crystal & symmetry & system & experiment & method & remark & result \\
\hline
monoclinic Cu2GeS3 & - & -0.8% uniaxial strain along [001] & Cu2GeS3 (Cc): a = 6.439, b = 11.307, c = 6.42 Å (polycrystal, powder XRD, on the paper's own axes); unstrained Cu2GeS3 (Cc): density = 4.36 g/cm³ & r2SCAN meta-GGA & - & unit cell dimension a 6.418 Å; lattice parameter b 11.25 Å; cell parameter along the c axis 6.392 Å; mass per unit volume 4.496 g/cm³; average nearest-neighbor distance ⟨d_NN⟩ 2.245 Å; d_min(Cu–first shell) 2.271 Å \\
tetragonal ZnBeTe2 & No. 122 & - & - & HSE06 hybrid DFT & - & unit cell dimension a 5.905 Å; cell parameter along the c axis 11.67 Å; mass per unit volume 5.380 g/cm³; average nearest-neighbor distance ⟨d_NN⟩ 2.501 Å; average nearest-neighbor distance around Te (CN = 4) 2.551 Å \\
tetragonal Rb2TeO2F4 & No. 87 & -0.8% uniaxial strain along [001] & - & r2SCAN meta-GGA & - & unit cell dimension a 5.937 Å; cell parameter along the c axis 9.724 Å; mass per unit volume 3.939 g/cm³; average nearest-neighbor distance ⟨d_NN⟩ 2.129 Å; d_min(O–first shell) 1.806 Å; largest O–ligand distance in the first coordination shell 1.806 Å \\
hexagonal Co3Ir3CrV & No. 187 & - & - & r2SCAN meta-GGA & doubtful & unit cell dimension a 5.318 Å; cell parameter along the c axis 4.152 Å; mass per unit volume 13.99 g/cm³; average nearest-neighbor distance ⟨d_NN⟩ 2.576 Å \\
orthorhombic MnLaSi2 & No. 63 & - & a = 4.191, b = 17.68, c = 4.073 Å (293 K, diffraction, on the paper's own axes) & r2SCAN meta-GGA & - & unit cell dimension a 4.282 Å; lattice parameter b 17.68 Å; cell parameter along the c axis 4.166 Å; mass per unit volume 5.265 g/cm³; average nearest-neighbor distance ⟨d_NN⟩ 2.640 Å \\
rhombohedral SnPb3MgS5 & No. 160 & - & - & r2SCAN meta-GGA & - & unit cell dimension a 4.080 Å; cell parameter along the c axis 50.81 Å; mass per unit volume 6.290 g/cm³; average nearest-neighbor distance ⟨d_NN⟩ 2.867 Å \\
trigonal Th2N2Se & No. 164 & - & a = 4.029, c = 7.156 Å (X-ray diffraction), density = 9.43 g/cm³ (Ce2O2S type, X-ray density, X-ray diffraction) & DFT (PBEsol) & - & unit cell dimension a 4.006 Å; cell parameter along the c axis 7.104 Å; mass per unit volume 9.606 g/cm³; average nearest-neighbor distance ⟨d_NN⟩ 2.510 Å \\
trigonal CdSr2I6 & No. 162 & at 1.5 GPa & - & HSE06+D3 & - & unit cell dimension a 7.810 Å; cell parameter along the c axis 6.765 Å; mass per unit volume 4.875 g/cm³; average nearest-neighbor distance ⟨d_NN⟩ 3.059 Å \\
rhombohedral InBNP & No. 160 & at 5 GPa & - & r2SCAN meta-GGA & - & unit cell dimension a 3.334 Å; cell parameter along the c axis 16.76 Å; mass per unit volume 5.267 g/cm³; average nearest-neighbor distance ⟨d_NN⟩ 1.801 Å; d_min(B–first shell) 1.518 Å; largest B–ligand distance in the first coordination shell 1.518 Å \\
LaOH & F-43m & - & - & r2SCAN meta-GGA & - & unit cell dimension a 5.673 Å; mass per unit volume 5.672 g/cm³; average nearest-neighbor distance ⟨d_NN⟩ 2.457 Å; average nearest-neighbor distance around La (CN = 8) 2.457 Å \\
monoclinic AuPd & No. 12 & - & - & r2SCAN meta-GGA & - & unit cell dimension a 9.417 Å; lattice parameter b 2.859 Å; cell parameter along the c axis 4.888 Å; mass per unit volume 15.56 g/cm³; average nearest-neighbor distance ⟨d_NN⟩ 2.811 Å; lattice angle β of the conventional cell 100.3 degrees \\
monoclinic ordered Sr0.5Ca0.5S2 & No. 13 & - & - & HSE06 hybrid DFT & - & unit cell dimension a 8.720 Å; lattice parameter b 4.533 Å; cell parameter along the c axis 8.582 Å; mass per unit volume 2.848 g/cm³; average nearest-neighbor distance ⟨d_NN⟩ 2.392 Å; lattice angle β of the conventional cell 118.4 degrees \\